compound & space group & case & theory & remark & result & measured \\
\hline
trigonal intermetallic Co2Cu & P-3m1 & (10-10) surface plane, 4.3 Å film & GGA-PBEsol & - & surface energy 2.61 J/m^2 & - \\
AsPTe3 & - & neutral P vacancy defect (Vac_{P}) in a sheet, 30-atom cell & GGA-PBE & - & thickness excluding van der Waals radii 6.361 Å; average outward displacement of the defect's nearest neighbors 0.061 Å; largest displacement magnitude among host-lattice atoms 0.473 Å & - \\
rhombohedral ordered InTe0.5Se0.5 & R3m & - & PET-OMat-S+D3(BJ) (machine-learned potential) & without LO-TO splitting & highest-frequency Γ mode without LO–TO splitting 207 cm-1 & - \\
AlPS4 & I-4 & - & MACE-MPA-0 (machine-learned potential) & - & volume 23.4 Å³ per atom & AlPS4 (P222): volume 23.99 Å³/atom (diffraction) \\
bcc Pd & - & - & GGA-PBE & - & lattice constant a 3.136 Å; mass per unit volume 11.46 g/cc; average nearest-neighbor distance 2.716 Å; mean bond length at the Pd site for 8-fold coordination 2.716 Å & Pd (cubic, Fm-3m): density 11.97 g/cm³ (273.15 K) \\
orthorhombic niobium tungsten selenide (NbW3Se8) & Pmm2 & Mo-on-W substitution (Mo_{W}) (site 3 of 3), 1 in 6 & MACE-MPA-0 (machine-learned potential) & doubtful: it includes the strain energy of another functional's geometry & substitution energy -0.32 eV & - \\
triclinic ordered Si0.75Ge0.25O2 & P1 & - & GGA-PBEsol & doubtful & volume 17.6 Å³ per atom & - \\
sphalerite ZnTe & - & (110) surface plane, 8.7 Å film & HSE06@PBE & - & EA 3.20 eV & ZnTe (F-43m): electron affinity 3.53 eV \\